* Ba2ZrTiO6 in Fm-3m: DFT-PBE (remark: doubtful: it includes the strain energy of another functional's geometry) formation enthalpy -3.18 eV atom⁻¹
* Te-I: DFT-r2SCAN (remark: doubtful: it relaxed to a cell whose proportions differ from the given one's by over 8%) elastic stiffness c33 60.63 GPa, elastic stiffness c44 24.29 GPa, νH 0.218, polycrystalline longitudinal sound velocity 2.327 km/s, polycrystalline transverse sound velocity 1.397 km/s, Debye temperature from elastic wave velocities 139.3 K; vs experimental value: C33 = 70 GPa (trigonal, single crystal), C44 = 31.3 GPa (single crystal, 295 K, sound velocity), Poisson's ratio = 0.33 (hexagonal), longitudinal speed of sound = 2610 m/s, or 2.61 km/s (hexagonal, 293 K), transverse speed of sound = 1.41 km/s (polycrystal, 98% dense, ultrasonic pulse-echo), Debye temperature = 153 K (low-temperature value)
* schafarzikite-type CoSb2O4: PBE+U largest local magnetic moment (spin contribution) 2.720 μ_B; vs experimental value: ordered moment = 3.73 μB (for Co)
* TaNb5C2N4 in C2/m, -1.6% biaxial strain in the (010) plane: PET-OMAD-S (machine-learned potential) energy relative to the unstrained structure 8.495 meV atom⁻¹, direction-averaged in-plane stress σip (positive for tension) -8.055 GPa
* monoclinic GeSi3O8 in P2/m, -3.6% strain applied along the [100] axis: GW (G₀W₀@PBE) theoretical lowest direct band-gap energy E_dir 6.199 eV
* α-NaAlO2: r²SCAN+D4 average volume per atom 9.3 A^3/atom
* monoclinic GaAlO3, shear strain of +5.4% between the [001] and [010] directions: PET-MAD-S 1.6 (machine-learned potential) energy relative to the unstrained structure 5.142 meV atom⁻¹, shearing stress 3.024 GPa
* orthorhombic HfTiO4 in Pnc2, ε_biax = +1.2% in the (001) plane: DFT-PBE average volume per atom 11.7 A^3/atom
* cubic PtAsCu6 in Fm-3m: DFT-r2SCAN (remark: without LO-TO splitting) highest Γ-point phonon frequency 238 1/cm
* tetragonal Na2MnGeS4 in I-42m, ε_biax = -3.6% in the (110) plane: DFT (LDA) largest local magnetic moment (spin contribution) 4.500 μ_B
* vacancy-ordered double perovskite K2SnBr6 in Fm-3m: DFT-PBE average volume per atom 35.5 A^3/atom
* trigonal Pb2Ge5Si5 in P3m1: MACE-MPA-0 (machine-learned potential) average volume per atom 24.9 A^3/atom
* defect chalcopyrite HgGa2Se4, ε_biax = -1% in the (110) plane: PET-MAD-S 1.6 (machine-learned potential) energy relative to the unstrained structure 1.213 meV atom⁻¹, direction-averaged in-plane stress σip (positive for tension) -0.772 GPa
* cubic Na4Br3Cl in Pm-3m: PBEsol+D3 theoretical VBM–CBM gap 4.37 eV
* trigonal Ga2SSe2 in P3m1, external pressure of 3 GPa: PBE+D3(BJ) unit cell dimension a 3.617 Å, lattice constant c 8.636 Å, density 5.590 g/cm3, mean distance to the closest neighbouring atom 2.478 Å
* Ag3Au5 in I4/mmm: EAM (force field) softest optical mode frequency at q = 0 (negative if unstable) 49.50 1/cm